Simulation summary

[PBEsol] tetragonal CoPt2Pd in P4/mmm (remark: without LO-TO splitting): ω_max(Γ) = 256 cm-1
[PBEsol] tetragonal KAlSe2 in I-42d (remark: without LO-TO splitting): ω_max(Γ) = 376 cm-1
[PBEsol] hexagonal RbYbSe2 in P63/mmc (remark: without LO-TO splitting): ω_max(Γ) = 196 cm-1
[PET-OMat-S (machine-learned potential)] triclinic ordered MgGeTe0.75S0.25Se in P1 (remark: without LO-TO splitting): ω_max(Γ) = 269 cm-1
[PET-OMat-S (machine-learned potential)] trigonal Cr2NbWN4 in P3m1 (remark: without LO-TO splitting): ω_max(Γ) = 745 cm-1
[PBEsol] WCo2Cu in I4/mmm (remark: without LO-TO splitting): ω_max(Γ) = 261 cm-1
[PET-OMat-S (machine-learned potential)] trigonal Lu3TiSn2N2 in P3m1 (remark: without LO-TO splitting): ω_max(Γ) = 445 cm-1
[MACE-MPA-0 (machine-learned potential)] tetragonal MgWCo4Ga2 in P4/mmm (remark: without LO-TO splitting): ω_max(Γ) = 311 cm-1
[MACE-MPA-0 (machine-learned potential)] tetragonal Y2Sc3Ga2N7 in I4mm (remark: without LO-TO splitting): ω_max(Γ) = 673 cm-1
[SevenNet-0 (machine-learned potential)] tetragonal CsTlVF2Br4 in I-4m2 (remark: without LO-TO splitting): ω_max(Γ) = 636 cm-1
[PET-MAD-S 1.6 (machine-learned potential)] orthorhombic In2GaN3 in Immm (remark: without LO-TO splitting): ω_max(Γ) = 565 cm-1
[Stillinger-Weber (force field)] wurtzite zinc telluride in P63mc (remark: without LO-TO splitting): ω_max(Γ) = 280 cm-1 [experiment: ZnTe (zinc blende, F-43m): highest zone-centre phonon = 177 cm⁻¹ (single crystal, 300 K, off-resonance Raman)]
[PBEsol] IrYF6 in R-3 (remark: without LO-TO splitting): ω_max(Γ) = 643 cm-1
[PET-OMat-S (machine-learned potential)] trigonal ordered Be2ZnSe2.5Te0.5 in P3m1 (remark: without LO-TO splitting): ω_max(Γ) = 544 cm-1
[SevenNet-0 (machine-learned potential)] rhombohedral Mo2ZnC in R-3m (remark: without LO-TO splitting): ω_max(Γ) = 609 cm-1
[MACE-MPA-0 (machine-learned potential)] Cd7O3Te4 in R3m (remark: without LO-TO splitting): ω_max(Γ) = 430 cm-1
[rVV10] triclinic C10H12P2 in P-1 (remark: without LO-TO splitting): ω_max(Γ) = 3105 cm-1
[r2SCAN] tetragonal LaMnTiPb2 in I-4m2 (remark: not the ground state; doubtful; without LO-TO splitting): ω_max(Γ) = 217 cm-1
[rVV10] monoclinic GeH3BCl5NSi in P21/m (remark: without LO-TO splitting): ω_max(Γ) = 2166 cm-1
[PBEsol] tetragonal Mg2La2Sb2O in I4/mmm (remark: without LO-TO splitting): ω_max(Γ) = 305 cm-1
[PET-OMat-S (machine-learned potential)] tetragonal Cu5CoAl4 in P4/mmm (remark: without LO-TO splitting): ω_max(Γ) = 325 cm-1
[PET-OMat-S (machine-learned potential)] Mg3ZnSeTe3 in P3m1 (remark: without LO-TO splitting): ω_max(Γ) = 295 cm-1
[MACE-MPA-0 (machine-learned potential)] orthorhombic InPtSi in Pnma (remark: without LO-TO splitting): ω_max(Γ) = 317 cm-1
[PET-OMat-S (machine-learned potential)] orthorhombic HfTi2VO8 in C222 (remark: without LO-TO splitting): ω_max(Γ) = 752 cm-1